| compound | space group | case | method | mean atomic volume [Å³ per atom] | experiment |
|---|---|---|---|---|---|
| MoV2S6 | P-1 | - | r2SCAN+rVV10 | 18.2 | - |
| SnHfCd2Cu4S8 | Amm2 | +0.8% [100] uniaxial strain | PET-MAD-S 1.6+D3(BJ) (machine-learned potential) | 20.8 | - |
| Hg4Mg2Se5S | P1 | - | PET-OMat-S (machine-learned potential) | 28.8 | - |
| Hf3C2N | P-3m1 | - | optPBE-vdW | 12.4 | - |
| cubic CaSiO3 perovskite | Pm-3m | -4.5% uniaxial strain along [001] | HSE | 9.0 | unstrained CaSiO3 (P-1): volume 12.56 Å³/atom (diffraction) |
| CuBa2O3 | Immm | - | DFT-LDA | 16.2 | - |
| AlRbPH | P6_3mc | - | GGA-PBEsol | 21.3 | - |
| IrRhSi2 | P21/m | -0.5% biaxial strain in the (010) plane | GGA-PBEsol | 13.8 | - |
| CdPb2SeTe2 | I4/mmm | - | DFT-LDA | 29.1 | - |
| Ge9Si2C | P3m1 | - | MS-PBEl | 20.7 | - |
| Hf5Si | Cmmm | at 5 GPa | MACE-MPA-0 (machine-learned potential) | 19.4 | - |
| Pd8Hf | I4/mmm | +3% [001] uniaxial strain | HSE | 15.5 | - |
| Zr3GeP | P-1 | - | r²SCAN | 20.2 | - |
| Mg3Cd2ZnTe6 | P-4m2 | +0.5% uniaxial strain along [001] | GGA-PBEsol | 32.6 | - |
| Mg2Sr2SiGe | Ima2 | - | GGA-PBEsol | 25.4 | - |
| Sn2CaBa3O9 | P-3m1 | ε_biax = -3% in the (10-10) plane | GGA-PBEsol | 14.6 | - |
| MgB2SiN4 | I-42m | - | GGA-PBEsol | 8.1 | - |
| CrSr2SbO6 | C2/m | parallel spins | GGA-PBEsol | 12.2 | - |
| V11Mo | Immm | +1.5% uniaxial strain along [010] | r²SCAN | 13.5 | - |
| CoNi2Si | F-43m | - | MACE-MPA-0 (machine-learned potential) | 10.7 | - |
| C8H5ClN4 | P-1 | at 3 GPa | rVV10 | 9.4 | C8H5ClN4 (P-1) at ambient pressure: volume 11.48 Å³/atom (187 K, diffraction) |
| WAl5 | R32 | -2% biaxial strain in the (10-10) plane | HSE | 14.8 | - |
| Hg3Cd5Se6Te2 | R3m | +0.75% [1-100] uniaxial strain | GGA-PBEsol | 29.9 | - |
| Heusler Co2MnGe | - | ε_biax = -1.6% in the (001) plane | r²SCAN | 11.3 | - |